{"formula": "MgZnO2", "sg": "No. 160", "case": "-1.2% uniaxial strain along [11-20]", "xc": "GLLB-SC", "theoretical smallest direct gap [eV]": 3.741, "experiment": "MgZnO2 (alloy, P63mc): band gap = 4.5 eV (film)"}
{"formula": "In2Ga2Al3P7", "sg": "No. 119", "case": "-3% uniaxial strain along [001], other dimensions held", "xc": "PBEsol", "theoretical band gap E_g [eV]": 1.3}
{"formula": "AlSb", "sg": "Pmmn", "case": "+1.6% biaxial strain in the (100) plane", "xc": "PBEsol", "D(E) averaged from about 0.2 eV below to about 0.2 eV above E_F [states/eV per atom]": 0.487, "avg. Fermi velocity v_F [10⁵ m/s]": 7.468, "total energy per atom referenced to zero strain [meV/atom]": 3.395, "mean biaxial stress (tension positive) [GPa]": 1.210}
{"formula": "Fe4CoPdNi2", "sg": "No. 38", "case": "+1.5% biaxial strain in the (001) plane", "xc": "EAM (force field)", "volume [Å³/atom]": 12}
{"formula": "ScCoH2", "sg": "No. 47", "xc": "PET-OMat-S (machine-learned potential)", "lowest zone-centre optic mode frequency (negative when imaginary) [cm-1]": -43.76}
{"formula": "Ti3Mo2N5", "sg": "No. 166", "xc": "SCAN", "theoretical band gap E_g [eV]": 0.0}
{"formula": "WMoGe2Si2", "sg": "No. 38", "xc": "PBEsol", "remark": "doubtful: it includes the strain energy of another functional's geometry", "ΔE_f [eV atom⁻¹]": -0.3}
{"formula": "CsLi2Cl3", "sg": "Cmcm", "xc": "r²SCAN", "theoretical band gap E_g [eV]": 6.3}
{"formula": "SiSn", "sg": "No. 156", "case": "-1% biaxial strain in the (0001) plane", "xc": "PBE", "volume [Å³/atom]": 27}
{"formula": "SnGeSeTe", "sg": "No. 160", "case": "+3% biaxial strain in the (0001) plane", "xc": "PBEsol", "theoretical smallest direct gap [eV]": 0.194}
{"formula": "AgBiS2", "sg": "R-3m", "xc": "PBEsol", "a-axis lattice constant [Å]": 3.989, "lattice constant c [Å]": 18.48, "ρ [g/cm^3]": 7.450, "mean nearest-neighbor separation [Å]": 2.744, "d_min(Bi–first shell) [Å]": 2.827, "longest Bi bond length in the first coordination shell [Å]": 2.827, "experiment": "a = 4.07, c = 19.06 Å (β, matildite); AgBiS2 (matildite, P-3m1): density = 7.07 g/cm³"}
{"formula": "Bi2AlFeO6", "sg": "No. 146", "xc": "r²SCAN", "theoretical band gap E_g [eV]": 1.7}
{"formula": "alpha-nickel sulphide", "case": "started as P-3m1", "xc": "PBE", "D(E) averaged from about 0.2 eV below to about 0.2 eV above E_F [states/eV per atom]": 0.668, "avg. Fermi velocity v_F [10⁵ m/s]": 3.310}
{"formula": "Li2PtPdZn4", "sg": "R-3m", "xc": "PBEsol", "compression modulus [GPa]": 127}
{"formula": "Ti4Ta3VC8", "sg": "No. 12", "xc": "WC", "remark": "doubtful: the average over energy may be far from the value at the Fermi level itself, and can even change the other way", "D(E) averaged from about 0.4 eV below to about 0.4 eV above E_F [states/eV per atom]": 0.347}
{"formula": "GeBi2S2Te2", "sg": "R3m", "case": "at 1.5 GPa", "xc": "rVV10", "volume [Å³/atom]": 28}